Rb2AuAs (space group Cmcm) by HSE -> atomic volume 33.7 Å³ per atom
Ti3C2N (space group I4/mmm) by GGA-PBEsol -> atomic volume 9.7 Å³ per atom
CuNbGe (space group I4/mmm) by PET-OMat-S (machine-learned potential) -> atomic volume 15.1 Å³ per atom
CdSn3O4 (space group Amm2), +1% biaxial strain in the (001) plane by rVV10 -> atomic volume 18.6 Å³ per atom
Zn6PbS6Se (space group R3m) by PET-OMat-S (machine-learned potential) -> atomic volume 22.4 Å³ per atom
beta-Zn2P2O7 by r²SCAN -> atomic volume 10.8 Å³ per atom [expt.: Zn2P2O7 (C2/c): volume = 11.02 Å³/atom (350 K, diffraction)]
CoSi2 (space group I4/mcm) by SCAN+rVV10 -> atomic volume 11.6 Å³ per atom [expt.: CoSi2 (Fm-3m): volume = 12.87 Å³/atom (diffraction)]
MgCuAl (space group Imma), at 20 GPa by optB88-vdW -> atomic volume 13.4 Å³ per atom
SrCa2NSb (space group P4/mmm) by GAM -> atomic volume 25.9 Å³ per atom
CaPtSi (space group P4/nmm) by MACE-MPA-0 (machine-learned potential) -> atomic volume 20.7 Å³ per atom
Cr2S3Se (space group P3m1), at 8 GPa by rVV10 -> atomic volume 15.5 Å³ per atom
Zn2Ge2P3Sb (space group C2), -2.4% uniaxial strain along [010] by r²SCAN -> atomic volume 21.6 Å³ per atom
KNa2Sb (space group Fm-3m) by LDA -> atomic volume 26.5 Å³ per atom
BaTiN2 (space group I-42d) by r²SCAN+SOC -> atomic volume 17.0 Å³ per atom
Zr3SeS2 (space group R32) by HSE -> atomic volume 18.3 Å³ per atom
Hf3TiCN3 (space group P4/mmm) by GGA-PBEsol -> atomic volume 11.1 Å³ per atom
BaSr2O3 (space group P-3m1) by r²SCAN -> atomic volume 18.5 Å³ per atom
BeGeN2 (space group I-42d), +2.4% biaxial strain in the (001) plane by PET-OMat-S (machine-learned potential) -> atomic volume 9.7 Å³ per atom
MnFeZn4 (space group P4/mmm), +0.8% uniaxial strain along [100] by HISS -> atomic volume 14.6 Å³ per atom
Ca3MgO4 (space group Cmmm), +0.8% uniaxial strain along [001] by r²SCAN+D3(BJ) -> atomic volume 12.6 Å³ per atom
zircon-type BiVO4, -0.8% biaxial strain in the (001) plane by LDA -> atomic volume 13.9 Å³ per atom [expt.: unstrained BiVO4 (I41/amd): volume = 14.63 Å³/atom (diffraction)]
L12 TiPt3 (space group Pm-3m), +1% uniaxial strain along [111] by optB86b-vdW -> atomic volume 15.2 Å³ per atom [expt.: unstrained TiPt3 (Pm-3m): volume = 14.80 Å³/atom (diffraction)]
NbRuIrMo (space group Pmmm) by GGA-PBEsol -> atomic volume 15.0 Å³ per atom
orthorhombic MgSiN2 (space group Pna21), +1.6% biaxial strain in the (001) plane by r²SCAN+D4 -> atomic volume 10.7 Å³ per atom
Ga2Al3Sb5 (space group Cm) by HSE -> atomic volume 29.2 Å³ per atom
BaPb3Te4 (space group Cmmm) by PET-MAD-S 1.6 (machine-learned potential) -> atomic volume 37.1 Å³ per atom
InBiO4 (space group Cmcm) by r²SCAN -> atomic volume 15.2 Å³ per atom
MgGeAs2 (space group Pna21) by r²SCAN -> atomic volume 24.7 Å³ per atom
YAuZnIn (space group F-43m) by r²SCAN+rVV10 -> atomic volume 20.2 Å³ per atom
RbLiHgF6 (space group P312) by LDA -> atomic volume 15.8 Å³ per atom
CaZnSn (space group P63mc) by PET-MAD-S 1.6 (machine-learned potential) -> atomic volume 23.7 Å³ per atom [expt.: volume = 23.86 Å³/atom (diffraction)]
BaCu2GeSe4 (space group I222) by LDA -> atomic volume 23.9 Å³ per atom